First-principles data

With HSE12, we obtain for Ge2SSe (space group P21/c) a computed smallest direct gap of 1.797 eV. As measured, Ge2SSe (alloy, Pnma) has a smallest direct gap of 1.38 eV (polarised absorption and photoreflectance). Calculations on the (100) facet of CuLuO3 (space group Pnma, #62) (film thickness 9.1 Å) with DFT-HSE06 yield a computed smallest direct gap of 1.838 eV. With DFT-HSE06, we obtain for the (100) facet of Zn4CdO5 (space group I-4, #82) (film thickness 14.7 Å) a computed smallest direct gap of 2.100 eV. Calculations on Ca3N2 (space group P-3m1, #164) with HSEsol yield a computed smallest direct gap of 2.847 eV. In the lab, Ca3N2 (α, anti-bixbyite, Ia-3) shows a band gap of 1.55 eV. Calculations on the (001) surface of Sn2Se3 (space group Pnma) (14.3 Å film) with DFT-HSE06 yield a computed smallest direct gap of 1.081 eV. Calculations on a two-dimensional (2D) nanosheet of Bi2STeI2 (space group Pm, #6) (2-layer stack) with HSE06+D3 yield a computed smallest direct gap of 1.978 eV. Calculations on the (010) surface of MgPb2Sn2Se5 (space group Imm2) (12.0 Å film) with HSEsol yield a computed smallest direct gap of 1.293 eV. With rVV10, we obtain for a two-dimensional (2D) nanosheet of ZrHf2S2Se4 (space group C2/m, #12) (number of layers: 1) a computed smallest direct gap of 0.758 eV. Calculations on the (100) surface of La2STe2 (space group Cmc21) (9.0 Å film) with DFT-PBEsol yield a computed smallest direct gap of 1.050 eV. With DFT-HSE06, we obtain for the (010) facet of CdCu2GeSTe3 (space group Cm, #8) (film thickness 12.7 Å) a computed smallest direct gap of 1.252 eV. Calculations on the (010) facet of Zn4MgSe4Te (space group Cm, #8) (film thickness 4.1 Å) with HISS yield a computed smallest direct gap of 3.840 eV. With r2SCAN+D3(BJ), we obtain for Al2Ga3P5 (space group C2, #5) a computed smallest direct gap of 2.442 eV. With HISS, we obtain for CoAuO2 (space group R-3m, #166) a computed smallest direct gap of 2.847 eV. With HSE06+D3, we obtain for ScSbSe2Te (space group Cm, #8) a computed smallest direct gap of 1.114 eV. With MVS, we obtain for a two-dimensional (2D) nanosheet of NbS2Br2 (space group C2/m, #12) (3-layer stack) a computed smallest direct gap of 1.822 eV. Calculations on ZnKSb (space group P63/mmc, #194) with GAM yield a computed smallest direct gap of 0.591 eV.